Calculated properties

Formula & Symmetry & Case & observed & Method & Remark & Result \\
\hline
ordered Cd$_{0.75}$Hg$_{0.25}$Te & I$\bar{4}$2m & $\mathrm{Se_{Te}}$ defect, 1 of 16 replaced & Cd0.75Hg0.25Te (alloy, F-43m): optical gap = 1.03 eV (film, electrodeposited, annealed at 300 C, optical absorption) & HSE06 & - & calculated maximum bandgap in the neighbourhood of the Fermi energy 1.057 eV; calculated energy of the lowest unoccupied state relative to the highest occupied state 1.057 eV \\
PbSnO3 & C2/c & Cl substituting for O (site 1 of 3), 1 in 24 & undoped PbSnO3 (Fd-3m): band gap = 2.8 eV (powder, UV-vis diffuse reflectance) & r2SCAN & - & calculated maximum bandgap in the neighbourhood of the Fermi energy 1.673 eV; calculated energy of the lowest unoccupied state relative to the highest occupied state 0.000 eV \\
PoSbBr & P3m1 & Sc substituting for Po, 1 in 9 & - & optB88-vdW & - & calculated maximum bandgap in the neighbourhood of the Fermi energy 0.309 eV; calculated energy of the lowest unoccupied state relative to the highest occupied state 0.000 eV \\
wurtzite ZnS & P6$_3$mc & $\mathrm{Te_{S}}$ defect, 5.56% Te substitution & undoped ZnS (2H, P63mc): band gap = 3.91 eV (2 K, gap at Gamma) & DD-r2SCANH & - & calculated maximum bandgap in the neighbourhood of the Fermi energy 3.702 eV; calculated energy of the lowest unoccupied state relative to the highest occupied state 3.702 eV \\
BaCrP2O7 & P-1 & neutral O vacancy (site 6 of 7), 44-atom cell & - & PBEsol & - & calculated maximum bandgap in the neighbourhood of the Fermi energy 0.883 eV; calculated energy of the lowest unoccupied state relative to the highest occupied state 0.883 eV \\
Mg$_3$MnN$_3$ & Cmcm & $\mathrm{Va_{Mn}}^{0}$ defect, 28-atom supercell & - & PBE0 & doubtful & calculated maximum bandgap in the neighbourhood of the Fermi energy 2.293 eV \\
Cd2HgS3 & P63mc & In substituting for Cd (site 2 of 2), 1 in 12 & - & HSE06 & - & calculated maximum bandgap in the neighbourhood of the Fermi energy 1.090 eV; calculated energy of the lowest unoccupied state relative to the highest occupied state 0.000 eV \\
Lu$_2$Sn$_2$O$_7$ & Fd$\bar{3}$m & $\mathrm{Cd_{Lu}}$ defect, 1 of 8 replaced & - & r2SCAN & doubtful: the moment doesn't fit the electron count, so bands are partly filled on this k-mesh & calculated maximum bandgap in the neighbourhood of the Fermi energy 3.262 eV; calculated energy of the lowest unoccupied state relative to the highest occupied state 0.000 eV \\
In$_2$B$_5$N$_7$ & Cm & $\mathrm{Cd_{In}}$ defect (site 2 of 2), 16.7% Cd substitution & - & revPBE0 & doubtful: the cells may differ in a second way, such as a distortion that only some of them made, so their differences needn't come from the stated change & calculated maximum bandgap in the neighbourhood of the Fermi energy 1.146 eV \\
Ca$_3$MgO$_4$ & Cmmm & - & - & r2SCAN+D3(BJ)-ATM & - & calculated maximum bandgap in the neighbourhood of the Fermi energy 4.475 eV; calculated energy of the lowest unoccupied state relative to the highest occupied state 4.475 eV \\
ZnBi$_2$F$_8$ & C2/m & - & - & revM06 & - & calculated maximum bandgap in the neighbourhood of the Fermi energy 8.225 eV; calculated energy of the lowest unoccupied state relative to the highest occupied state 8.225 eV \\
4H-SiC & - & $\mathrm{Ag_{Si}}$ defect (site 1 of 2), 2.78% Ag substitution & undoped SiC (4H, P63mc): band gap = 3.25 eV (300 K) & HSE06 & doubtful: the moment doesn't fit the electron count, so bands are partly filled on this k-mesh & calculated maximum bandgap in the neighbourhood of the Fermi energy 1.431 eV; calculated energy of the lowest unoccupied state relative to the highest occupied state 0.000 eV; net spin magnetization integrated over the cell 1.5 Bohr magnetons; maximum site-projected spin moment 0.245 Bohr magnetons \\
MgSc$_2$GeO$_6$ & R3 & $\mathrm{O_{i}}^{0}$ defect, 40-atom supercell & - & DD-r2SCANH & - & calculated maximum bandgap in the neighbourhood of the Fermi energy 7.277 eV; calculated energy of the lowest unoccupied state relative to the highest occupied state 7.277 eV \\
Zn$_7$S$_4$Te$_3$ & R3m & $\mathrm{I_{Te}}$ defect (site 1 of 3), 1 of 9 replaced & - & HSE06 & doubtful & calculated maximum bandgap in the neighbourhood of the Fermi energy 1.098 eV \\
ZnSe & R3m & $\mathrm{Va_{Se}}^{0}$ defect (site 4 of 4), 32-atom supercell & undoped ZnSe (F-43m): band gap = 2.58 eV (298 K) & DD-r2SCANH & - & calculated maximum bandgap in the neighbourhood of the Fermi energy 2.703 eV; calculated energy of the lowest unoccupied state relative to the highest occupied state 2.703 eV \\
Al$_2$Se$_3$ & I4$_1$md & - & Al2Se3 (wurtzite, P63mc): band gap = 3.1 eV (298 K) & mTASK & - & calculated maximum bandgap in the neighbourhood of the Fermi energy 4.402 eV; calculated energy of the lowest unoccupied state relative to the highest occupied state 4.402 eV \\
orthorhombic LaInO$_3$ & - & $\mathrm{Re_{In}}$ defect, 1 of 8 replaced & - & HSE06 & - & calculated maximum bandgap in the neighbourhood of the Fermi energy 2.267 eV; calculated energy of the lowest unoccupied state relative to the highest occupied state 1.137 eV; net spin magnetization integrated over the cell 2 Bohr magnetons \\
InGaZnO$_4$ & R3m & $\mathrm{Mn_{Ga}}$ defect, 1 of 4 replaced & undoped InGaZnO4 (R-3m): band gap = 3.5 eV (single crystal) & HSE06 & - & calculated maximum bandgap in the neighbourhood of the Fermi energy 3.004 eV; calculated energy of the lowest unoccupied state relative to the highest occupied state 3.004 eV; net spin magnetization integrated over the cell 4 Bohr magnetons; maximum site-projected spin moment 3.462 Bohr magnetons \\
CaHfN$_2$ & R$\bar{3}$m & - & - & PBEsol & - & calculated maximum bandgap in the neighbourhood of the Fermi energy 0.466 eV; calculated energy of the lowest unoccupied state relative to the highest occupied state 0.466 eV \\
BiNbO$_4$ & P$\bar{1}$ & - & optical gap = 3.36 eV (at an unstated temperature, by diffuse reflectance, on a polycrystal) & LDA & - & calculated maximum bandgap in the neighbourhood of the Fermi energy 2.257 eV; calculated energy of the lowest unoccupied state relative to the highest occupied state 2.257 eV \\
GaAl2B3N6 & Pm & neutral B-on-Al antisite (site 1 of 2), 24-atom cell & - & HLE17 & - & calculated maximum bandgap in the neighbourhood of the Fermi energy 3.758 eV; calculated energy of the lowest unoccupied state relative to the highest occupied state 3.758 eV \\
pyrite PtN$_2$ & - & $\mathrm{Bi_{Pt}}$ defect, 1 of 8 replaced & - & HSE06 & - & calculated maximum bandgap in the neighbourhood of the Fermi energy 0.831 eV; calculated energy of the lowest unoccupied state relative to the highest occupied state 0.279 eV; net spin magnetization integrated over the cell 0.996 Bohr magnetons; maximum site-projected spin moment 0.101 Bohr magnetons \\
orthorhombic CZGeS & - & Ir substitutional on Zn, 1 out of 4 & undoped Cu2ZnGeS4 (orthorhombic, Pmn21): band gap = 2.04 eV & DSH & - & calculated maximum bandgap in the neighbourhood of the Fermi energy 1.266 eV; calculated energy of the lowest unoccupied state relative to the highest occupied state 1.266 eV; net spin magnetization integrated over the cell 1 Bohr magnetons; maximum site-projected spin moment 0.564 Bohr magnetons \\
Cd$_6$S$_5$Se & R3 & $\mathrm{In_{Cd}}$ defect (site 1 of 4), 1 of 12 replaced & - & HSE06 & - & calculated maximum bandgap in the neighbourhood of the Fermi energy 1.599 eV; calculated energy of the lowest unoccupied state relative to the highest occupied state 0.000 eV \\